Computed values

InAlSbAs in Pmm2, No. 25 / r2SCAN+D3(BJ) / computed minimum vertical band gap 0.664 eV
aluminum antimonide (AlSb) / GW (G0W0@PBE) / computed minimum vertical band gap 2.162 eV [observed: smallest direct gap 2.27 eV (300 K)]
HfGeSiN₄ in Cm, No. 8 / HSE06@PBE / computed minimum vertical band gap 2.617 eV
aluminum hafnium niobium oxide (AlHf₂NbO₈) in Cmm2, No. 35, with the lattice vectors of VHf₂NbO₈ / PBEsol / computed minimum vertical band gap 2.470 eV
indium aluminum nitride (InAl₂N₃) in P3m1, No. 156, biaxially strained by -1.5% in the (0001) plane / PBE0@PBE / computed minimum vertical band gap 2.905 eV
germanane (GeH) in P3̄m1, No. 164, with the lattice vectors of SiH / LDA / computed minimum vertical band gap 1.445 eV
GaAlN2 in P3m1, -1% uniaxial strain along [0001] / PBEsol / computed minimum vertical band gap 2.779 eV
cesium lutetium tin oxide (CsLuSn₂O₆) in Amm2, No. 38, at a pressure of 1.5 GPa / PBEsol / computed minimum vertical band gap 1.693 eV
LuYO3 in P3m1 / HSE06@PBE / computed minimum vertical band gap 6.267 eV
ZnAl₂O₄ spinel, biaxially strained by -1.6% in the (001) plane / HSE06@PBE / computed minimum vertical band gap 5.813 eV
cubic perovskite CsCdF₃ in Pm3̄m, No. 221 / HSE06@PBE / computed minimum vertical band gap 6.327 eV
Bi₂SeTe₂, 2D form / HSEsol / computed minimum vertical band gap 1.677 eV
lanthanum scandium aluminum oxide (La₂ScAlO₆) in P4/mmm, No. 123, at a pressure of 5 GPa / r2SCAN / computed minimum vertical band gap 3.413 eV
thallium niobium oxide (TlNbO₃) in Pbcm, No. 57 / PBEsol+U / computed minimum vertical band gap 2.918 eV
wurtzite GaP, biaxially strained by -0.75% in the (0001) plane / HSE06@PBE / computed minimum vertical band gap 2.173 eV [observed: GaP (wurtzite, P63mc): band gap 2.13 eV (nanostructure, 4 K)]
Ga₅PAs₄ in R3m, No. 160 / r2SCAN / computed minimum vertical band gap 0.810 eV [observed: Ga5PAs4 (alloy, F-43m): band gap 1.62 eV (300 K)]
yttrium indium nitride (YInN₂) in P4/nmm, No. 129 / HSE06@PBE / computed minimum vertical band gap 1.861 eV
Ge₃Si in P6̄m2, No. 187 / HSE06 / computed minimum vertical band gap 0.739 eV
MgPb₂Se₂Te in Imm2, No. 44, biaxially strained by +0.75% in the (010) plane / GLLB-SC / computed minimum vertical band gap 1.551 eV
magnesium zinc oxide (MgZnO₂) in P4/mmm, No. 123, ε = -4.5% along [100], all other strain components zero / HSE06@PBE / computed minimum vertical band gap 4.815 eV [observed: MgZnO2 (alloy, P63mc): band gap 4.5 eV (film)]
indium gallium nitride (InGaN₂) in Pmn2₁, No. 31 / PW91 / computed minimum vertical band gap 0.333 eV [observed: In0.5Ga0.5N (alloy, wurtzite, P63mc): band gap 1.75 eV (film, 295 K, optical absorption)]
Sn₃S₂Se₄, 2D form, isotropic in-plane strain of +1.6% / HSE06 / computed minimum vertical band gap 1.630 eV
Ca₂Br₃Cl in Pm, No. 6, +2.4% [001] uniaxial strain / optB86b-vdW / computed minimum vertical band gap 4.532 eV
InGaSSe, 2D form, uniaxial strain εyy = +1.2%, y in-plane and ⊥ shortest lattice vector / revPBE / computed minimum vertical band gap 1.383 eV
HfSiO₄ in P312, No. 149 / HSE06@PBE / computed minimum vertical band gap 6.381 eV
hafnium oxide (HfO₂) in P4₂/nmc, No. 137, biaxially strained by -3.6% in the (001) plane / PBEsol / computed minimum vertical band gap 4.613 eV [observed: unstrained HfO2 (monoclinic, P21/c): smallest direct gap 5.61 eV (powder, 300 K, diffuse reflectance)]
zirconium hafnium oxide (ZrHfO₄) in P4/mmm, No. 123, with the lattice vectors of ZrTiO₄ / HSE06 / computed minimum vertical band gap 5.216 eV
B₄N₃P in Pmm2, No. 25, +1.2% [010] uniaxial strain / GFN1-xTB (tight binding) / computed minimum vertical band gap 3.273 eV
tetragonal PbTiO3 in P4mm, -0.8% uniaxial strain along [001] / PBE0 / computed minimum vertical band gap 4.631 eV
cubic SrZrO₃ / mBJ / computed minimum vertical band gap 4.690 eV
lithium tantalum oxide (LiTaO₃) in Cmcm, No. 63, under biaxial strain of -3% in the (100) plane, other dimensions fixed / HSE06 / computed minimum vertical band gap 5.360 eV [observed: unstrained LiTaO3 (R3c): smallest direct gap 4.9 eV (298 K)]
GaAlInB5N8 in Pm, -0.75% biaxial strain in the (001) plane / HSE06@PBE / computed minimum vertical band gap 3.950 eV